When an Al-on-Cd substitution in CdI4Mg (space group R-3m) (1 in 4) is calculated with DSH, the theoretical largest spacing between adjacent energy levels near the Fermi level is 2.046 eV.
We ran evGW0@r2SCAN on an Ag-on-Zn substitution in CaO2Zn (space group P3121) (1 in 9) (remark: doubtful) and found that its theoretical largest spacing between adjacent energy levels near the Fermi level is 1.839 eV.
We ran HSE on a neutral S-on-Se antisite in Pb4SSeTe2 (space group Pm) (32-atom cell) and found that its theoretical largest spacing between adjacent energy levels near the Fermi level is 0.681 eV and its theoretical HOMO-LUMO energy gap ΔEHL is 0.681 eV.
We ran vdW-DF2 on a Pt-on-Li substitution in CrLiO4Rb (space group P63) (1 in 6) (remark: doubtful) and found that its theoretical largest spacing between adjacent energy levels near the Fermi level is 0.903 eV.
When a Si-on-Ga substitution (site 3 of 3) in AsGa7P6 (space group R3) (1 in 14) is calculated with HSE, the theoretical largest spacing between adjacent energy levels near the Fermi level is 2.122 eV and the theoretical HOMO-LUMO energy gap ΔEHL is 0.000 eV.
In experiments on undoped As2CdSi (chalcopyrite, I-42d), the band gap is 1.55 eV. We ran mBJ on a Mn-on-Si substitution in chalcopyrite As2CdSi (25% Mn) and found that its theoretical largest spacing between adjacent energy levels near the Fermi level is 0.289 eV and its theoretical HOMO-LUMO energy gap ΔEHL is 0.000 eV.
We ran DSH on a N-on-O substitution (site 2 of 4) in O7P2V (space group P1) (1 in 28) and found that its theoretical largest spacing between adjacent energy levels near the Fermi level is 6.021 eV, its theoretical HOMO-LUMO energy gap ΔEHL is 6.021 eV, its total magnetic moment per cell is 3 μ_B and its maximum local spin moment is 0.851 μ_B.
When a Te-on-Ge substitution in GeO8Zr3 (space group I-42m) (1 in 4) is calculated with r2SCAN+rVV10, the theoretical largest spacing between adjacent energy levels near the Fermi level is 2.740 eV and the theoretical HOMO-LUMO energy gap ΔEHL is 2.740 eV.
We ran DFT-LDA on a neutral S-on-Te antisite defect (site 1 of 2) in STe2Zn3 (space group P63mc) (36-atom cell) and found that its theoretical largest spacing between adjacent energy levels near the Fermi level is 0.408 eV and its theoretical HOMO-LUMO energy gap ΔEHL is 0.408 eV.
When undoped La3O7Ta (orthorhombic weberite, Cmcm) is measured, the band gap is 4.6 eV. We ran r2SCAN0 on a Cl-on-O substitution (site 6 of 7) in La3O7Ta (space group P-1) (1 in 28) and found that its theoretical largest spacing between adjacent energy levels near the Fermi level is 3.784 eV, its theoretical HOMO-LUMO energy gap ΔEHL is 2.691 eV, its total magnetic moment per cell is 1 μ_B and its maximum local spin moment is 0.363 μ_B.
When a neutral interstitial H atom in F3Lu (space group Pm-3m) (32-atom cell) is calculated with r²SCAN, the theoretical largest spacing between adjacent energy levels near the Fermi level is 4.787 eV and the theoretical HOMO-LUMO energy gap ΔEHL is 4.787 eV.
We ran GGA-PBEsol on a Pd-on-In substitution in CdIn2O4 (space group I41/amd) (1 in 8) and found that its theoretical largest spacing between adjacent energy levels near the Fermi level is 0.742 eV and its theoretical HOMO-LUMO energy gap ΔEHL is 0.000 eV.
Experiment gives undoped AsIn (F-43m) a band gap of 0.35 eV (298 K). We ran HSE on a neutral native In interstitial in AsIn (space group P42/mnm) (32-atom cell) and found that its theoretical largest spacing between adjacent energy levels near the Fermi level is 0.399 eV and its theoretical HOMO-LUMO energy gap ΔEHL is 0.000 eV.
As measured, Zn0.75Mg0.25S (alloy, P63mc) has a band gap of 3.95 eV (film, 300 K, optical transmission). We ran LDA+U on MgS4Zn3 (space group P-43m) and found that its theoretical largest spacing between adjacent energy levels near the Fermi level is 2.445 eV and its theoretical HOMO-LUMO energy gap ΔEHL is 2.445 eV.
We ran HSE on a neutral Ag monovacancy in Ag2CuFrSe2 (space group C2/m) (24-atom cell) and found that its theoretical largest spacing between adjacent energy levels near the Fermi level is 2.375 eV, its theoretical HOMO-LUMO energy gap ΔEHL is 0.058 eV, its total magnetic moment per cell is 1 μ_B and its maximum local spin moment is 0.211 μ_B.
Experiment gives MoO3 (Pnma) a band gap of 2.9 eV (direct). We ran HSE on alpha-MoO3 (space group Pnma) and found that its theoretical largest spacing between adjacent energy levels near the Fermi level is 3.076 eV and its theoretical HOMO-LUMO energy gap ΔEHL is 3.076 eV.
As measured, undoped Ga2Se3 (β, Cc) has a band gap of 2.04 eV (77 K, indirect, electroabsorption). When a Mo-on-Ga substitution (site 1 of 2) in β-Ga2Se3 (space group Cc) (1 in 12) is calculated with HSE, the theoretical largest spacing between adjacent energy levels near the Fermi level is 1.196 eV, the theoretical HOMO-LUMO energy gap ΔEHL is 1.196 eV, the total magnetic moment per cell is 1 μ_B and the maximum local spin moment is 0.701 μ_B.
Experiment gives undoped CaSnO3 (R-3) a band gap of 4.4 eV (powder, optical absorption). We ran AM05 on Bi substituting for Ca in CaSnO3 (space group R-3) (1 in 8) and found that its theoretical largest spacing between adjacent energy levels near the Fermi level is 2.729 eV and its theoretical HOMO-LUMO energy gap ΔEHL is 0.000 eV.
We ran HSE on a Si-on-Ga substitution in Ga4InSb5 (space group I-4) (1 in 12) and found that its theoretical largest spacing between adjacent energy levels near the Fermi level is 0.434 eV and its theoretical HOMO-LUMO energy gap ΔEHL is 0.000 eV.
When an Ag-on-Ca substitution in CaMgO8Sc4 (space group R3m) (1 in 4) is calculated with r2SCAN0 (remark: doubtful), the theoretical largest spacing between adjacent energy levels near the Fermi level is 2.925 eV.
We ran GGA-PBEsol on a neutral F monovacancy in F6KOs (space group R-3) (24-atom cell) (remark: doubtful) and found that its theoretical largest spacing between adjacent energy levels near the Fermi level is 0.548 eV.
When a neutral In-on-Ga antisite defect (site 1 of 2) in AlAs3GaIn (space group C2) (36-atom cell) is calculated with SCAN0, the theoretical largest spacing between adjacent energy levels near the Fermi level is 2.192 eV and the theoretical HOMO-LUMO energy gap ΔEHL is 2.192 eV.
We ran HSE on a neutral Se-on-Mg antisite in MgSe2 (space group R-3m) (24-atom cell) (remark: doubtful: the cell's symmetry or starting geometry may have kept it from a lower structure) and found that its theoretical largest spacing between adjacent energy levels near the Fermi level is 0.358 eV and its theoretical HOMO-LUMO energy gap ΔEHL is 0.000 eV.
We ran r²SCAN on a neutral Sc-on-Ga antisite in Sc3GaAl2N6 (space group P-3m1) (48-atom cell) and found that its theoretical largest spacing between adjacent energy levels near the Fermi level is 1.237 eV and its theoretical HOMO-LUMO energy gap ΔEHL is 1.237 eV.